With EAM (force field), we obtain for TaCo2Al5 (I4/mmm) (remark: doubtful: it relaxed to a cell whose proportions differ from the given one's by over 8%) a compression modulus of 122 GPa.

With LDA, we obtain for Fe₃GaTl₂ (P4/mmm) a compression modulus of 111 GPa.

With PBEsol, we obtain for Fe2VCSn (P4/mmm) (remark: not the ground state) a compression modulus of 165 GPa.

Calculations on Mo₃Rh (Pm-3n) with PET-OMAD-S (machine-learned potential) yield a compression modulus of 262 GPa.

Calculations on InAsS (C2/m) (on the lattice of InSbS) with rev-vdW-DF2 yield a compression modulus of 9 GPa.

With PET-OMAD-S (machine-learned potential), we obtain for ordered InP₀.₈₇₅Sb₀.₁₂₅ (P-4m2) a compression modulus of 61 GPa.

Calculations on Y2Ni3InGe4 (P-4m2) with PBEsol yield a compression modulus of 117 GPa.

Calculations on MgCd2HgS4 (P3m1) (on the lattice of MgCd2HgSe4) with PET-OMat-S (machine-learned potential) yield a compression modulus of 26 GPa.

Calculations on WP4 (C2/c) with SevenNet-0 (machine-learned potential) yield a compression modulus of 113 GPa.

With HISS, we obtain for Ti₆C (P-31m) a compression modulus of 154 GPa.

Calculations on Ir₇Ni₂ (P-31m) with PBEsol yield a compression modulus of 350 GPa.

Calculations on Fe₂Ir₅Ni₂Si (P4/mmm) with PET-OMat-S (machine-learned potential) yield a compression modulus of 212 GPa.

With r2SCAN, we obtain for Rh3IrAl4 (P4/mmm) a compression modulus of 223 GPa.

With HISS, we obtain for TaSnSe₂ (P6₃/mmc) a compression modulus of 71 GPa.

With PBEsol, we obtain for YAsO₄ (P2₁/c) a compression modulus of 172 GPa. When YAsO4 (zircon, I41/amd) is measured, the bulk modulus is 142 GPa (powder, 300 K, high-pressure XRD).

With PBEsol, we obtain for Pt₂Ni₃Sn₄ (P3m1) a compression modulus of 144 GPa.